{"formula": "gallium monosulfide", "sg": "R-3m, no. 166", "xc": "r²SCAN+D3(BJ)", "lattice parameter a [Å]": 3.587, "c lattice constant [Å]": 23.25, "expt.": "a = 3.605, c = 23.45 Å (3-layer polytype, powder X-ray diffraction)"}
{"formula": "SrNi2Ga2", "sg": "I4/mmm", "xc": "SevenNet-0 (machine-learned potential)", "incompressibility [GPa]": 53}
{"formula": "W2Ru2CuNi3", "sg": "Fmmm, no. 69", "xc": "RPA@r²SCAN", "ΔEf [eV per atom]": 0.08}
{"formula": "LaMnRhGe2", "sg": "I-4m2, no. 119", "case": "neutral V_{Rh} center, calculated in a cell of 30 atoms", "xc": "PBEsol", "mean radial shift ⟨Δr⟩ of the defect's first neighbours (negative if inward) [Å]": -0.205, "largest displacement of a host atom [Å]": 0.207}
{"formula": "A15 Nb3Pt", "sg": "Pm-3n", "case": "Gd substituting for Nb, 1 in 24", "xc": "SevenNet-l3i5 (machine-learned potential)", "energy of substitution [eV]": 0.88}
{"formula": "PdGeSe3", "sg": "C2/m, no. 12", "case": "I_{Se} center (site 1 of 3), 1 out of 18", "xc": "r²SCAN+rVV10", "energy of substitution [eV]": 0.91}
{"formula": "Al3GaS4F4", "sg": "P3m1", "xc": "HSE06+D3", "hole effective mass (harmonic mean over directions) [m₀]": 2.051, "GaSF–AlSF mixing energy (P3m1 endmembers as reference) [meV per atom]": 0.362}
{"formula": "La2MnCo3As4", "sg": "P-4m2", "case": "Ge substituting for As (site 2 of 3), 1 in 16", "xc": "r²SCAN+rVV10", "remark": "not the ground state; doubtful: the cells may differ in a second way, such as a distortion that only some of them made, so their differences needn't come from the stated change", "density of states within about 0.4 eV of the Fermi energy [states/eV per atom]": 0.465, "spin polarization ratio near the Fermi energy [%]": -19.88, "largest single-site spin moment (m_max) [μB]": 3.997}
{"formula": "Cs3K2AuAs2", "sg": "R-3m, no. 166", "case": "(11-20) facet, t_film = 11.9 Å", "xc": "PBEsol", "surface energy [J/m^2]": 0.30}
{"formula": "V4AuCuC2", "sg": "P-6m2, no. 187", "xc": "PET-OMAD-S (machine-learned potential)", "mean atomic volume [Å3/atom]": 11.6}
{"formula": "HfZr3O8", "sg": "I-42m", "case": "neutral Hf vacancy, 48-atom cell", "xc": "r2SCAN", "mean radial shift ⟨Δr⟩ of the defect's first neighbours (negative if inward) [Å]": 0.042, "largest displacement of a host atom [Å]": 0.216}
{"formula": "Ti3Zn3N", "sg": "Fd-3m", "case": "Hf substituting for Ti, 1 in 12", "xc": "vdW-DF-cx", "density of states within about 0.4 eV of the Fermi energy [states/eV per atom]": 0.716}